Simulation summary

Within GGA-PBEsol, Ti2N2O [Cmc2_1] is found to have a calculated band gap of 2.12 eV. Within HSE, ordered Ge0.3Si0.7 [R3m] ((0001) plane strained biaxially by +0.75%) is found to have a calculated smallest direct gap of 1.655 eV, an energy relative to the unstrained cell of 1.586 meV/atom and a mean in-plane stress, positive in tension of 1.603 GPa. Within PET-OMAD-S (machine-learned potential), Y2SiS [R-3m] is found to have a bulk modulus of 73 GPa. Within DD-r²SCANH, dehydroxylated pyrophyllite (Al2Si4O11) is found to have a calculated band gap of 8.81 eV. Be2GeSiP4 [I-4] was studied in GAM, where its calculated band gap equals 1.18 eV. Sc2CoIn [P4/mmm] ((100) plane strained biaxially by -1.5%) was studied in r²SCAN+SOC, where its net moment equals 0.24 μB per atom. Within r²SCAN+rVV10, Cu2ZnSiSe2Te2 [C2] is found to have a hole mass (harmonic mean over directions) of 0.267 m_e. CuSc2AsS2 [I-4m2] was studied in HSE, where its volume equals 23.4 Å³ per atom. Within GGA-PBEsol, Al5AsSb4 [R3m] is found to have a mean electron mass of 0.11 electron masses. Hf2TaNbGe2 [Immm] (sheared by +4.5% between the [001] and [010] axes) was studied in PET-OMAD-S (machine-learned potential), where its energy relative to the unstrained cell equals 6.892 meV/atom and its shear stress equals 2.797 GPa. Within r²SCAN, Zr4IrCu [Cmmm] is found to have a calculated band gap of 0.00 eV. Within HSE, ordered Cd0.4Hg0.6Te [R3m] is found to have a calculated smallest direct gap of 0.388 eV. LaRhSi [P4/nmm] was studied in BEEF-vdW, where its volume equals 21.3 Å³ per atom. AlBN2 [P3m1] (under 2.5 GPa) was studied in TPSS, where its volume equals 8.2 Å³ per atom. Within r²SCAN, V2SiO5 [I4_1/amd] (-4.5% strain along [001], no Poisson relaxation) is found to have a mean distance to the nearest neighbour of 1.750 Å, a shortest distance from O to its first shell of neighbours of 1.609 Å and a longest distance from O to its first shell of neighbours of 1.999 Å. Within r²SCAN, WCuNi2 [I-4m2] is found to have a resistivity from phonons at 300 K (in the basal plane) of 28.85 μΩ cm, a resistivity from phonons at 300 K (along c) of 165.8 μΩ cm, an electron-phonon coupling constant λ of 0.542 and an electrons' mean free path at 300 K of 3.505 nm. Within r²SCAN, ScAlB4 [Pmmm] is found to have a density of states within about 0.4 eV of the Fermi level of 0.198 states/eV per atom, a shear modulus (Hill average) of 150.0 GPa, a Young's modulus (Hill average) of 360.2 GPa, a highest zone-centre vibration of the computed cell of 964.4 cm⁻¹, an energy of mixing from ScB2 and AlB2 in the P6/mmm structure of -8.295 meV/atom and a Poisson's ratio (Hill average) of 0.200. ZrTe2 [R-3m] (+1% biaxial strain in the (0001) plane) was studied in HSE06+D3(BJ), where its volume equals 29.5 Å³ per atom. CdZn4Se5 [I-4m2] (on the lattice of MgZn4Se5) was studied in TPSSh, where its calculated band gap equals 1.92 eV. In experiments on Cd0.2Zn0.8Se (alloy, zincblende, F-43m), the band gap is 2.37 eV (film, 300 K, spectroscopic ellipsometry). Within PET-MAD-S 1.6 (machine-learned potential), ordered PbS0.4Se0.6 [I4/mmm] is found to have an energy of formation of -0.69 eV per atom. SrClBr [R-3m] ((11-20) plane strained biaxially by -1%) was studied in GGA-PBEsol, where its energy relative to the unstrained cell equals 0.890 meV/atom and its mean in-plane stress, positive in tension equals -0.485 GPa. Within GGA-PBEsol, AlBAs2 [P-4m2] ((001) plane strained biaxially by -0.75%) is found to have an energy relative to the unstrained cell of 1.111 meV/atom and a mean in-plane stress, positive in tension of -1.342 GPa. Ag2Fe2SeTe3 [C2] was studied in MACE-MPA-0 (machine-learned potential) (remark: not the ground state; without LO-TO splitting), where its top optical phonon equals 225 cm⁻¹. Ca4Sc4Ga2O13 [I-42m] was studied in r²SCAN, where its density equals 2.889 g/cm³, its mean distance to the nearest neighbour equals 1.980 Å, its lattice constant a equals 9.175 Å, its lattice constant c equals 9.389 Å, its mean distance from Sc to its 4 nearest neighbours equals 1.974 Å and its mean distance from Ga to its 4 nearest neighbours equals 1.845 Å. Within GGA-PBEsol, Ti2B [R3m] is found to have a resistivity times mean free path, ρλ (along c) of 38.64 10⁻¹⁶ Ω m². Within r²SCAN, TiTaPdAl3 [Amm2] is found to have a volume of 15.6 Å³ per atom. cubic gallium mononitride ((110) plane strained biaxially by -3%) was studied in r²SCAN+D3(BJ), where its energy relative to the unstrained cell equals 28.30 meV/atom and its mean in-plane stress, positive in tension equals -13.48 GPa. VAg2 [Cmcm] was studied in GGA-PBEsol (remark: not the ground state), where its energy of formation equals 0.38 eV per atom. Within PBE0, BaHN [I4mm] is found to have a calculated band gap of 3.43 eV. Within r²SCAN+D3(BJ), LiSeO3F [C2/m] (fixed LiSO3F cell) is found to have a lowest optical phonon at the zone centre (negative if imaginary) of 45.86 cm⁻¹. MgAu5As [P4/mmm] (fixed MgPt5As cell) was studied in GGA-PBEsol (remark: doubtful), where its density of states within about 0.2 eV of the Fermi level equals 0.255 states/eV per atom. Within r²SCAN+rVV10, ordered GeI1.25Br0.75 [Cm] is found to have a mean distance from I to its 3 nearest neighbours of 2.994 Å and a mean distance from Br to its 3 nearest neighbours of 2.840 Å.